According to PBEsol, a substitutional Sb impurity at the Zn site (SbZn) in ZnGa2O4 in I41/amd (1 in every 4 substituted) has a lattice constant a of 6.007 Å, a c lattice constant of 8.527 Å, a ⟨dNN⟩ (dopant site, 4-fold coordination) of 2.153 Å and a volume change per atom of 5.663 %.
According to PBE, Mg2TiGeO6 in R3 has a lattice constant a of 5.064 Å, a c lattice constant of 13.94 Å, a calculated density of 4.268 g cm⁻³, a mean nearest-neighbor separation of 1.917 Å and a mean separation ⟨d⟩ between germanium and its 6 closest neighbors of 1.943 Å.
At the PBEsol level, a substitutional Pb impurity at the In site (PbIn) in a sheet of InGaSSe (1 in every 9 substituted) shows a lattice constant a of 3.799 Å, a height difference Δz between the highest and lowest atoms of 5.129 Å, a ⟨dNN⟩ (dopant site, 4-fold coordination) of 2.748 Å and a relative change in area per atom of 1.204 %.
At the r²SCAN level, In substituting for Ga in D019 Ti3Ga in P63/mmc (1 in 6) shows a lattice constant a of 5.724 Å, a c lattice constant of 4.646 Å, a ⟨dNN⟩ (dopant site, 12-fold coordination) of 2.894 Å and a volume change per atom of 1.935 %.
At the PBE level, a substitutional P impurity at the C site (PC) in alpha-WC (doped at 1 in 18, biaxially strained by +0.5% in the (0001) plane) shows a lattice constant a of 2.939 Å, a c lattice constant of 2.872 Å, a ⟨dNN⟩ (dopant site, 6-fold coordination) of 2.318 Å and a volume change per atom of 1.046 %.
According to r²SCAN, Au3CuIn2 in P4mm has a lattice constant a of 3.595 Å and a c lattice constant of 8.490 Å.
According to rev-vdW-DF2, Bi3TeSe2 in P3m1 has a lattice constant a of 4.317 Å and a c lattice constant of 23.38 Å.
According to PBE, a substitutional Hg impurity at the In site (HgIn) (site 2 of 5) in In5As3Sb2 in Cm (dopant: Hg, 6.67%) has a lattice constant a of 14.95 Å, a unit cell dimension b of 4.476 Å, a c lattice constant of 11.04 Å, a ⟨dNN⟩ (dopant site, 4-fold coordination) of 2.702 Å and a volume change per atom of -0.142 %.
According to PBE, Si6CGe5 in P3m1 has a lattice constant a of 3.835 Å and a c lattice constant of 18.82 Å.
At the r²SCAN level, CaBe2Ge2-type ThNi2P2 shows a lattice constant a of 4.107 Å, a c lattice constant of 8.957 Å, a calculated density of 9.044 g cm⁻³, a mean nearest-neighbor separation of 2.454 Å and a shortest interatomic distance of 2.278 Å. Experiment gives ThNi2P2 (P4/nmm) a = 4.085, c = 9.08 Å (Guinier X-ray powder diffraction).
At the PBE level, Au2Cu in P-3m1 shows a lattice constant a of 2.897 Å and a c lattice constant of 6.706 Å.
At the PBE+D3(BJ) level, In3GaSe4 in P3m1 shows a lattice constant a of 3.968 Å and a c lattice constant of 16.46 Å.
According to PBEsol, SnGe2N4 in Imma has a lattice constant a of 6.011 Å, a unit cell dimension b of 6.050 Å and a c lattice constant of 8.501 Å.
According to PBE, a substitutional N impurity at the O site (NO) (site 2 of 3) in BaSrRu2O6 in Imm2 (dopant: N, 8.33%) has a lattice constant a of 5.725 Å, a unit cell dimension b of 7.795 Å, a c lattice constant of 5.772 Å, a ⟨dNN⟩ (dopant site, 2-fold coordination) of 1.818 Å and a volume change per atom of -0.276 %.
According to PBE, NiCuAl2 in P4/mmm has a lattice constant a of 2.928 Å, a c lattice constant of 5.919 Å, a calculated density of 5.768 g cm⁻³, a mean nearest-neighbor separation of 2.526 Å and a shortest interatomic distance of 2.506 Å.
According to PBE, inverse perovskite Ba3PbO has a lattice constant a of 5.553 Å, a calculated density of 6.160 g cm⁻³, a mean nearest-neighbor separation of 3.006 Å and a mean separation ⟨d⟩ between barium and its 2 closest neighbors of 2.776 Å. As measured, it has a = 5.459 Å (antiperovskite).
At the PBE+D3(BJ) level, Sb substituting for S (site 2 of 4) in Mo3ReS8 in Imm2 (12.5% Sb) shows a lattice constant a of 3.164 Å, a unit cell dimension b of 24.93 Å, a c lattice constant of 5.473 Å, a ⟨dNN⟩ (dopant site, 3-fold coordination) of 2.745 Å and a volume change per atom of 4.703 %.
According to r²SCAN, YTi2Ga4 in I4/mmm has a lattice constant a of 6.711 Å and a c lattice constant of 5.462 Å. In experiments on it, a = 6.712, c = 5.484 Å (diffraction).
At the PBEsol level, a substitutional Al impurity at the C site (AlC) (site 1 of 2) in SnC3O8 in C2 (1 in every 6 substituted) shows a lattice constant a of 6.051 Å, a unit cell dimension b of 6.256 Å, a c lattice constant of 6.439 Å, a ⟨dNN⟩ (dopant site, 4-fold coordination) of 1.816 Å and a volume change per atom of 6.195 %.
At the r²SCAN level, YAlO3 in R-3c shows a lattice constant a of 5.259 Å, a c lattice constant of 12.63 Å, a calculated density of 5.396 g cm⁻³, a mean nearest-neighbor separation of 1.959 Å and a shortest interatomic distance of 1.887 Å. As measured, YAlO3 (orthorhombic, Pnma) has a density of 5.35 g/cm³ (single crystal, undoped).
At the PBE+D3(BJ) level, HfZrS4 in P-3m1 shows a lattice constant a of 3.625 Å, a c lattice constant of 11.48 Å, a calculated density of 5.060 g cm⁻³, a mean nearest-neighbor separation of 2.549 Å and a mean separation ⟨d⟩ between zirconium and its 6 closest neighbors of 2.554 Å.
According to PBEsol, a substitutional As impurity at the Se site (AsSe) in Zn2SSe in P3m1 (+3% equibiaxial strain parallel to (0001), As doping level 16.7%) has a lattice constant a of 3.997 Å, a c lattice constant of 6.285 Å, a ⟨dNN⟩ (dopant site, 4-fold coordination) of 2.412 Å and a volume change per atom of 0.311 %.
According to PBEsol, HgZnTe2 in R3m has a lattice constant a of 4.448 Å, a c lattice constant of 21.85 Å, a calculated density of 6.937 g cm⁻³, a mean nearest-neighbor separation of 2.681 Å and a shortest interatomic distance of 2.627 Å.
According to r²SCAN, Si8CGe7 in Amm2 has a lattice constant a of 3.821 Å, a unit cell dimension b of 15.24 Å and a c lattice constant of 10.79 Å.
According to PBE, Hg2STe in P-4m2 (-0.5% biaxial strain in the (001) plane) has a lattice constant a of 4.461 Å and a c lattice constant of 6.350 Å.
At the PBEsol level, a substitutional Al impurity at the Cd site (AlCd) in zinc blende CdO (1 in every 16 substituted) shows a lattice constant a of 5.000 Å, a ⟨dNN⟩ (dopant site, 4-fold coordination) of 1.809 Å and a volume change per atom of -2.799 %.
According to r²SCAN, N substituting for O (next to 1 Sb and 1 Ta) in K2TaSbO6 in P4/mmm (8.33% N) has a lattice constant a of 3.996 Å, a c lattice constant of 7.994 Å, a ⟨dNN⟩ (dopant site, 2-fold coordination) of 2.014 Å and a volume change per atom of 1.286 %.
According to r²SCAN, a substitutional I impurity at the Se site (ISe) (next to 6 Pb) in Pb2SnSe3 in P-3m1 (1 in every 12 substituted) has a lattice constant a of 4.399 Å, a c lattice constant of 10.57 Å, a ⟨dNN⟩ (dopant site, 6-fold coordination) of 3.295 Å and a volume change per atom of 2.503 %.
According to PBEsol, Au2PbP2 in Cmcm has a lattice constant a of 3.240 Å, a unit cell dimension b of 11.38 Å, a c lattice constant of 11.20 Å, a calculated density of 10.67 g cm⁻³, a mean nearest-neighbor separation of 2.388 Å and a mean separation ⟨d⟩ between lead and its 9 closest neighbors of 3.202 Å. In experiments on Au2PbP2 (Cmcm), a = 3.236, b = 11.371, c = 11.218 Å (X-ray diffraction, on the paper's own axes).
At the PBEsol level, Zn2NCl in Pna21 shows a lattice constant a of 6.094 Å, a unit cell dimension b of 7.253 Å, a c lattice constant of 5.882 Å, a calculated density of 4.604 g cm⁻³, a mean nearest-neighbor separation of 2.029 Å and a shortest interatomic distance of 1.869 Å. Measurements on it find a = 6.137, b = 7.394, c = 5.94 Å (293 K, X-ray diffraction, on the paper's own axes).
According to PBEsol, a substitutional Sn impurity at the In site (SnIn) in SrInAl2Sb in P3m1 (dopant: Sn, 16.7%) has a lattice constant a of 4.548 Å, a c lattice constant of 7.716 Å, a ⟨dNN⟩ (dopant site, 4-fold coordination) of 2.731 Å and a volume change per atom of -0.035 %.
According to PBEsol, a substitutional Mn impurity at the Ti site (MnTi) (next to 4 Mo and 6 Si) in NbMoTi2Si4 in Pmm2 (1 in every 8 substituted) has a lattice constant a of 3.210 Å, a unit cell dimension b of 7.789 Å, a c lattice constant of 4.651 Å, a ⟨dNN⟩ (dopant site, 10-fold coordination) of 2.614 Å and a volume change per atom of -0.655 %.